Calculated properties

ZnGeCl6, two-dimensional crystal by PET-OMAD-S (machine-learned potential) (remark: without LO-TO splitting) => highest Γ-point phonon frequency 339 cm-1
chalcopyrite AgInSe2 (I-42d) by DFT (PBE) => cell volume per atom 29.0 Å³/atom; vs experiment: volume = 27.27 Å³/atom (diffraction)
cubic ZrLu3S4 (Pm-3m) by SevenNet-0 (machine-learned potential) => incompressibility 122 GPa
orthorhombic ordered YTa0.5Nb0.5O4 (C222), at 3 GPa by DFT (PBE) => cell length a 5.654 Å, unit-cell parameter b 10.99 Å, lattice constant c 5.654 Å, density 5.478 g/cm^3, ⟨d_NN⟩ 2.012 Å
monoclinic SnCl4 (P2/c), (001)-plane biaxial strain: +1.6% by PBE+D3(BJ) => calculated band-gap energy 2.34 eV
In2Al2N3Sb (P3m1) by r2SCAN+D4 => calculated band-gap energy 0.00 eV
rhombohedral NiPt2CoSi2 (R3m), at 5 GPa by DFT (PBEsol) => mean density of states in a window of roughly ±0.2 eV centred on E_F 0.319 states/eV per atom
orthorhombic Ag3Au (Cmmm), [001] axis strained uniaxially by +3% by PET-OMat-S (machine-learned potential) => cell volume per atom 17.9 Å³/atom
hexagonal Zn5Ca (P6/mmm), in the CaPt5 lattice by DFT-LDA => mean density of states in a window of roughly ±0.2 eV centred on E_F 0.381 states/eV per atom
monoclinic PtTiSe4 (P2/m) by r2SCAN+rVV10 (remark: doubtful) => mean density of states in a window of roughly ±0.2 eV centred on E_F 0.147 states/eV per atom
cubic ordered Ba0.5Ca0.5SnO3 (Fm-3m) by WC => calculated minimum direct energy gap 0.664 eV
α-MoSi2 (I4/mmm), (110)-plane biaxial strain: +1.5% by DFT (PBE) => cell volume per atom 13.9 Å³/atom; vs experiment: unstrained MoSi2 (I4/mmm): volume = 13.42 Å³/atom (diffraction)
PbSiCl6 (P312), +1.5% shear strain between [11-20] and [0001] by PBE+D3(BJ) => ⟨d_NN⟩ 2.319 Å, shortest Pb–X distance (X in the first shell) 2.883 Å, longest Pb bond length in the first coordination shell 2.887 Å
tetragonal CuNaO (I4/mmm), (001)-plane biaxial strain: -2.4% by RPBE => calculated minimum direct energy gap 1.414 eV
WMoIr2O8 (Pmmm) by DFT (PBEsol) => mean density of states in a window of roughly ±0.4 eV centred on E_F 0.371 states/eV per atom
cubic perovskite MnRbF3, (001)-plane biaxial strain: +2.4% by PBEsol+U => calculated band-gap energy 3.98 eV